Task: estimate the phonons alone in PBEsol, at 300 K result for Rh2YGe2 (I4/mmm, tetragonal).
Answer: electron mean free path at 300 K 6.8 nm

Q: What does r2SCAN+rVV10 give for HoSbTe (P4/nmm, tetragonal)?
A: The cell volume per atom is 27.6 Å^3/atom.

Q: What does isotropic Eliashberg theory in PBEsol give for OsTi2 (Cmcm, orthorhombic)?
A: The Tc (isotropic Migdal–Eliashberg) is 0.7 K.

Q: What does r2SCAN+D4 give for antiperovskite Li3OBr?
A: The cell volume per atom is 12.2 Å^3/atom.
When it is measured, the volume is 13.35 Å³/atom (diffraction).